First-principles data

| crystal | symmetry | case | measured | theory | remark | result |
|---|---|---|---|---|---|---|
| orthorhombic CSe2 | Pbcn, orthorhombic | - | - | r2SCAN | - | harmonic mean of the directional hole effective masses 0.965 m_0 |
| CdAs2S4 | R-3m | - | - | vdW-DF-C09 | doubtful | harmonic mean of the directional hole effective masses 0.818 m_0 |
| rhombohedral V6C3P | R3, rhombohedral | - | - | PET-OMAD-S (machine-learned potential) | without LO-TO splitting | maximum zone-center phonon frequency (no LO-TO splitting) 712 cm-1 |
| hexagonal AlCo3MoTa3 | P-6m2, hexagonal | - | - | r2SCAN | - | density 12.02 g/cm3; mean NN distance 2.598 angstrom; a 5.745 angstrom; cell length c 4.073 angstrom; ⟨dNN⟩ (Ta site, 12-fold coordination) 2.768 angstrom |
| rhombohedral ordered Mg1.5Zn0.5VO4 | R-3m, rhombohedral | +2.4% uniaxial strain along [0001], other dimensions held | - | r2SCAN | - | net spin moment 0.14 μ_B/atom |
| ZrSc2Pt3Zn3 | Amm2 | - | - | PBEsol | - | heat of formation -0.87 eV per atom |
| hexagonal V2U | P6/mmm, hexagonal | - | - | HISS | - | calculated bandgap energy 0.00 eV |
| Ti3VS3Se5 | P3m1 | +3% uniaxial strain along [1-100] | - | LDA | - | calculated bandgap energy 0.00 eV |
| hexagonal ordered Cs0.5K0.5BaSb | P-6m2, hexagonal | - | - | HSE06 | - | calculated bandgap energy 0.95 eV |
| rhombohedral GaAgPdBa | R3m, rhombohedral | - | - | SevenNet-0 (machine-learned potential) | - | cell volume per atom 25.7 Å3/atom |
| monoclinic IrNiZr4Ge2Si2 | Cm, monoclinic | - | - | BEEF-vdW | doubtful: it includes the strain energy of another functional's geometry | heat of formation -0.88 eV per atom |
| tetragonal IrFe5 | P4/mmm, tetragonal | - | - | SCAN | - | DOS near EF (about ±0.2 eV) 0.662 states/eV per atom; spin polarisation in the vicinity of the Fermi level 12.38 %; maximum site-projected spin moment 2.918 μB |
| hexagonal WO3 | P6/mmm | +2% biaxial strain in the (11-20) plane | WO3 (hexagonal, P6/mmm): band gap = 2.74 eV (nanostructure, UV-vis diffuse reflectance) | MS-PBEl | - | calculated bandgap energy 0.70 eV |
| monoclinic AuAs3O6 | P2/m, monoclinic | - | - | SevenNet-l3i5+D3(BJ) (machine-learned potential) | doubtful: it relaxed to a cell whose proportions differ from the given one's by over 8% | heat of formation -0.69 eV per atom |
| rhombohedral ZrPbPI | R3m, rhombohedral | - | - | MS0 | - | DOS near EF (about ±0.2 eV) 0.570 states/eV per atom; average Fermi velocity 2.464 10⁵ m/s |
| tetragonal NbTl2O3F | I4mm, tetragonal | - | - | SevenNet-0 (machine-learned potential) | - | min. optical phonon freq. at Γ (imag. as negative) -79.68 cm-1 |
| monoclinic TiLi2Na2S2O2 | C2/m, monoclinic | - | - | MACE-MPA-0 (machine-learned potential) | - | heat of formation -1.67 eV per atom |
| NbMoSiC3 | P3m1 | P3m1 order with 21% unlike pairs | - | r2SCAN | - | density 5.616 g/cm3; mean NN distance 1.969 angstrom; a 3.236 angstrom; cell length c 33.00 angstrom |
| MgSn3 | Pm-3m | on the lattice of LaSn3 | - | PBEsol | without LO-TO splitting | maximum zone-center phonon frequency (no LO-TO splitting) 128 cm-1 |
| rhombohedral Ga3La4 | R-3, rhombohedral | - | - | r2SCAN | - | DOS near EF (about ±0.4 eV) 0.935 states/eV per atom; arithmetic mean of the Voigt and Reuss shear moduli 11.57 GPa; Hill Young's modulus EH 31.71 GPa; stiffness matrix element C11 76.50 GPa; stiffness matrix element C12 35.39 GPa; stiffness matrix element C13 37.72 GPa |
| hexagonal MoCdN2 | P63mc, hexagonal | -1.5% uniaxial strain along [0001] | - | HSE06 | - | calculated bandgap energy 0.00 eV |
| VTaMnGe | F-43m | - | - | SOGGA | - | cell volume per atom 13.6 Å3/atom |
| Ca3Cu2Zn2P4 | P-3m1 | - | - | PET-OMAD-S (machine-learned potential) | - | stiffness matrix element C44 40.18 GPa; Poisson's ratio from the Hill-averaged bulk and shear moduli 0.230; longitudinal acoustic velocity (polycrystalline average) 5.819 km/s; shear sound speed (polycrystalline) 3.446 km/s; Debye temperature ΘD from the average sound velocity 432.6 K |
| Hf2TiO5 | Cmc21 | - | - | r2SCAN | - | a 3.970 angstrom; unit cell dimension b 10.51 angstrom; cell length c 10.47 angstrom; density 7.370 g/cm3; mean NN distance 2.051 angstrom; min. Hf–1NN distance 2.006 angstrom |